Calculated properties

- Cd₃Cr (#221): DFT (LDA) (remark: not the ground state) density of states within about 0.2 eV of the Fermi level 0.604 states/eV per atom, mean Fermi velocity 6.632 10⁵ m/s, spin polarisation near the Fermi level -7.00 %, largest spin moment on one atom 3.626 μB
- RuZrTi₂N₄ (#187): r2SCAN-L density of states within about 0.2 eV of the Fermi level 0.750 states/eV per atom
- Pt₂HfS₆ (#12): MACE-MPA-0+D3(BJ) (machine-learned potential) (remark: without LO-TO splitting) highest zone-center phonon frequency 356 cm⁻¹
- BiNdO₂Te (#11): DFT-PBEsol onset of strong absorption (10 per μm) 1.946 eV, reflectance at 589 nm 32.40 %, refractive index at 589 nm 3.558, extinction coefficient at 589 nm 0.528, refractive index at 193 nm 1.669, extinction coefficient at 193 nm 1.797
- NiCrF₆ (#148), -2% biaxial strain in the (0001) plane: r2SCAN+rVV10 computed band gap 0.30 eV
- Si₂H₂Cl₄ (#14), at 2 GPa: HSE06+D3 lowest optical phonon at the zone centre (negative if imaginary) 42.74 cm⁻¹
- rock-salt InN (#225): DFT-r2SCAN volume 12.6 Å³ per atom [expt.: InN (P63mc): volume 15.39 Å³/atom (diffraction)]
- SnInPd₄Mn₂ (#166), spins alternating (0001) planes: DFT-r2SCAN computed band gap 0.00 eV
- MnMg₆As₂ (#190): DFT-PBEsol (remark: not the ground state) computed band gap 0.00 eV
- Pb₂AgCu₃Te₆ (#1): DFT-r2SCAN volume 30.9 Å³ per atom
- TiCs₃F₆ (#139): DFT-r2SCAN reflectance at 589 nm 4.729 %, refractive index at 589 nm 1.556, extinction coefficient at 589 nm 0.008, refractive index at 193 nm 1.707, extinction coefficient at 193 nm 0.166
- CsPbBr3 (I4/mcm): PBE0-1/3 computed smallest direct gap 3.584 eV
- Ta2Co2Al (P4/mbm), +3% biaxial strain in the (001) plane, other dimensions held: DFT (LDA) computed band gap 0.00 eV
- MgPtAu6 (I4/mmm): DFT-r2SCAN bulk modulus 150 GPa
- HfSn2S6, sheet, +4.8% biaxial strain in its plane: SCAN ionization potential 7.07 eV
- Y4CNS2 (P2/m), +1.6% biaxial strain in the (001) plane: PET-MAD-S 1.6 (machine-learned potential) volume 18.8 Å³ per atom
- MgHg4Se2Te3 (I-4m2): DFT-r2SCAN (remark: without LO-TO splitting) highest zone-center phonon frequency 271 cm⁻¹
- Al₇CoTa₂Ti₂ (#44), -1% biaxial strain in the (001) plane: DFT-PBEsol longest distance from Co to its first shell of neighbours 2.765 Å, strain normal to the (001) plane 0.839 %
- LaAuZnSb2 (P3m1): DFT-PBEsol (remark: without LO-TO splitting) highest zone-center phonon frequency 180 cm⁻¹
- gamma-Ge₃N₄, -0.8% biaxial strain in the (110) plane: DFT-HSE06 onset of strong absorption (10 per μm) 5.403 eV, reflectance at 589 nm 16.25 %, refractive index at 589 nm 2.351, extinction coefficient at 589 nm 0.000, refractive index at 193 nm 2.995, extinction coefficient at 193 nm 0.470 [expt.: unstrained Ge3N4 (Fd-3m): refractive index 2.4 (Brillouin scattering combined with laser ultrasonics)]
- Al₄IrCeGe₂ (#123): mBEEF (remark: doubtful) volume 18.3 Å³ per atom
- Sn₃CuAgAu₇ (#44): PET-OMat-S (machine-learned potential) formation energy -0.05 eV per atom
- Ni3AuZn (C2/c): DFT-PBEsol density of states within about 0.2 eV of the Fermi level 1.225 states/eV per atom
- Ir₂FeMg (#225): DFT (LDA) net magnetic moment 1.00 μB per atom
- La3Au2 (P4/mbm): DFT-PBEsol density of states within about 0.2 eV of the Fermi level 1.104 states/eV per atom, energy relative to the I4/mmm structure -24.75 meV/atom
- GaFe₂La (#194), spins ferromagnetic: DFT-r2SCAN net magnetic moment 1.10 μB per atom
- Ni₃ScB₂ (#191): DFT-PBEsol formation energy -0.54 eV per atom
- Nb₂Mg₃O₈ (#12), -2% uniaxial strain along [100]: DFT-r2SCAN onset of strong absorption (10 per μm) 5.277 eV, reflectance at 589 nm 11.43 %, refractive index at 589 nm 2.021, extinction coefficient at 589 nm 0.000, refractive index at 193 nm 2.300, extinction coefficient at 193 nm 1.051
- Cl (#64), +2.25% uniaxial strain along [100]: rev-vdW-DF2 hole mass (harmonic mean over directions) 3.283 m_e, energy relative to the unstrained cell 0.345 meV/atom, uniaxial stress, positive in tension 0.319 GPa
- Hg₄SSe₂Te (#115): MACE-MPA-0+D3(BJ) (machine-learned potential) volume 30.1 Å³ per atom
- Hg₃Cd₂Te₅ (#160): PET-MAD-S 1.6+D3(BJ) (machine-learned potential) elastic constant C44 6.99 GPa, Poisson's ratio (Hill average) 0.396, longitudinal speed of sound in a polycrystal 2.754 km/s, transverse speed of sound in a polycrystal 1.145 km/s, elastic Debye temperature 118.2 K
- β-SnSe (Cmcm), +3% biaxial strain in the (001) plane, other dimensions held: AK13 mean electron effective mass 0.28 electron masses